| Crystal | Space group | measured | Functional | Remark | Net moment [μB/atom] |
|---|---|---|---|---|---|
| Hf$_{2}$Si$_{3}$Bi$_{2}$ | Pmmn | - | r2SCAN+rVV10 | - | 0.00 |
| Pt$_{2}$CrTiO$_{6}$ | C2/m | - | r2SCAN+U | the magnetic order is undecided | 0.30 |
| Ca$_{4}$NiO$_{5}$ | Pmc2$_{1}$ | - | DFT-HSE06 | the magnetic order is undecided | 0.00 |
| Be(NO3)F | I212121 | - | r2SCAN+rVV10 | - | 0.00 |
| Ta$_{3}$SiBi$_{2}$ | P-1 | - | DFT-r2SCAN | - | 0.00 |
| Mg2Fe2Se5 | P21/m | - | r2SCAN+rVV10 | - | 0.00 |
| Mn$_{5}$PdPt$_{4}$ | C2/m | - | DFT-r2SCAN | - | 0.00 |
| BaZnSi$_{3}$ | Pnma | - | r2SCAN+rVV10 | - | 0.00 |
| Sb$_{4}$As$_{2}$Te$_{3}$ | P-3m1 | - | r2SCAN+rVV10 | - | 0.00 |
| cuprous ferrite | Pna2$_{1}$ | CuFeO2 (delafossite, rhombohedral, R-3m): saturation moment per atom = 1.25 μB (powder, in a saturating field, 8 K, pulsed-field magnetization) | r2SCAN+U | - | 0.00 |
| Ag2Se | P4/nmm | - | DFT-HSE06 | - | 0.00 |
| Ir$_{2}$AgZn$_{6}$Al | R-3m | - | r2SCAN+rVV10 | - | 0.00 |
| GaSi3 | C2/m | - | DFT-r2SCAN | - | 0.00 |
| Ru3S5F2 | Pca21 | - | r2SCAN+rVV10 | the magnetic order is undecided | 0.00 |
| NaFe2O5 | Cmcm | - | DFT-r2SCAN | - | 0.00 |
| Fe$_{2}$Rh$_{3}$Al$_{5}$ | P4/mmm | - | DFT-r2SCAN | - | 0.00 |